(NH4)2HgCl4·H2O (Pbam): theory against experiment

### Volume
| source | value | notes |
|---|---|---|
| r²SCAN+rVV10 | 12.17 Å³/atom | calculated |
| expt. | 12.91 Å³/atom | 299 K, diffraction |